Computed values

formula	symmetry	system	functional	remark	result	measured
cubic Cu4MgPt	F-43m	-	LDA	-	volume 13 Å³/atom	-
monoclinic BePbS2	C2/m	-	r²SCAN	doubtful: it relaxed to a cell whose proportions differ from the given one's by over 8%	energy of formation -0.6 eV/atom	-
orthorhombic VW3	Immm	-	SOGGA	-	density of states within about 0.2 eV of the Fermi level 0.412 states/eV per atom; mean Fermi velocity 7.037 10⁵ m/s; energy relative to the Fm-3m structure 5.66 meV/atom	-
orthorhombic LiSe	Immm	-	PBEsol	-	energy of formation -0.9 eV/atom	-
LiHfRhPb	F-43m	-	r²SCAN	without LO-TO splitting	top optical phonon 365 cm-1	-
orthorhombic Al2CuIrW2	F222	-	PBEsol	-	longitudinal speed of sound in a polycrystal 5.006 km/s; transverse speed of sound in a polycrystal 2.346 km/s; elastic Debye temperature 320.4 K	-
rhombohedral ClHSZr	R3m	+2.4% uniaxial deformation along [1-100]	DD-r2SCANH	-	theoretical band gap 3.2 eV	-
monoclinic rubidium carbodiimide	C2/m	-	PBEsol	-	energy of formation -0.5 eV/atom	-
tetragonal As2LaRu2	I4/mmm	-	PBEsol	-	resistivity from phonons at 300 K (in the basal plane) 141.7 μΩ cm; resistivity from phonons at 300 K (along c) 27.65 μΩ cm; electron-phonon coupling constant λ 1.533; electrons' mean free path at 300 K 3.387 nm	-
rhombohedral CNNaO	R-3	-	vdW-DF3-opt1	-	volume 18 Å³/atom	-
tetragonal Ge2LuNbO8	I-4	-	PBEsol	-	volume 10 Å³/atom	-
tetragonal AgGaTiZn	P4mm	-	HISS	-	density of states within about 0.2 eV of the Fermi level 0.309 states/eV per atom; mean Fermi velocity 7.221 10⁵ m/s	-
monoclinic Al3Ca2GaLa2Si4	Cm	-	PBEsol	-	longitudinal speed of sound in a polycrystal 5.860 km/s; transverse speed of sound in a polycrystal 3.580 km/s; elastic Debye temperature 421.4 K	-
La2InGa3Al4	Amm2	+0.8% uniaxial strain along [001]	SevenNet-l3i5 (machine-learned potential)	without LO-TO splitting	top optical phonon 269 cm-1	-
hexagonal Al6LuY	P-6m2	-	PET-OMat-S (machine-learned potential)	-	volume 19 Å³/atom	-
SrNiF6	R-3m	at 12 GPa	HLE17	-	theoretical smallest direct gap 1.800 eV	-
rhombohedral Al5As2BiP2	R3m	biaxial ε_∥ = -0.5%, (0001) plane	PBEsol	-	density of states within about 0.2 eV of the Fermi level 0.093 states/eV per atom; energy relative to the unstrained cell 0.526 meV/atom; mean in-plane stress, positive in tension -0.682 GPa	-
Sn4STe3	R-3m	-	PBEsol	-	energy of formation -0.3 eV/atom	-
tetragonal Ag3Cs4CuPo4	I-42m	-	PET-MAD-S 1.6 (machine-learned potential)	-	bulk modulus 20 GPa	-
CsRbYInO4	P2/m	-	LDA (VWN)	-	hole mass (harmonic mean over directions) 1.149 m_e	-
trigonal Al2Cu3Ni	P-3m1	-	EAM (force field)	without LO-TO splitting	top optical phonon 280 cm-1	-
tetragonal K2Mg2PSb	P4mm	-	PBEsol	-	mean electron mass 0.20 m_e	-
tetragonal Si2Ti2V	P4/mbm	-	PBEsol+DMFT	-	largest lasting moment of a d shell in the paramagnet 0.301 μB; largest instantaneous moment of a d shell 1.943 μB; mass enhancement of the quasiparticles 1.263	-
stannite copper cadmium tin selenide	-	-	r2SCAN50	-	volume 24 Å³/atom	volume = 24.26 Å³/atom (diffraction)
tetragonal Au4In2La5Y	I4mm	-	optB86b-vdW	doubtful: the average over energy may be far from the value at the Fermi level itself, and can even change the other way	density of states within about 0.4 eV of the Fermi level 0.927 states/eV per atom	-
trigonal CoO6PbRu	P312	pressurized to 2 GPa	r²SCAN	without LO-TO splitting	top optical phonon 638 cm-1	-
orthorhombic In5Pd2Sr	Immm	-	PBEsol	-	density of states within about 0.4 eV of the Fermi level 0.349 states/eV per atom; shear modulus (Hill average) 28.44 GPa; Young's modulus (Hill average) 74.77 GPa; highest zone-centre vibration of the computed cell 213.8 cm⁻¹; Poisson's ratio (Hill average) 0.314; longitudinal speed of sound in a polycrystal 3.651 km/s	-
ilmenite magnesium titanate	-	biaxial ε_∥ = +2%, (11-20) plane	rigid-ion Morse (force field)	-	energy relative to the unstrained cell 7.682 meV/atom; mean in-plane stress, positive in tension 5.618 GPa	-
hexagonal LuN2V	P6_3/mmc	-	TM	-	theoretical band gap 0.0 eV	-
rhombohedral BaGaNiPd	R3m	-	MACE-MPA-0 (machine-learned potential)	-	shear modulus (Hill average) 19.67 GPa; Young's modulus (Hill average) 52.18 GPa; elastic constant C11 99.50 GPa; elastic constant C12 51.06 GPa; elastic constant C13 20.45 GPa; elastic constant C33 78.92 GPa	-
La3Ga2	I4/mmm	+3% biaxial strain in the (001) plane	SCAN+rVV10	-	volume 27 Å³/atom	-
trigonal AlAs3Ga2	P-3m1	-	WC	-	energy of formation -0.1 eV/atom	-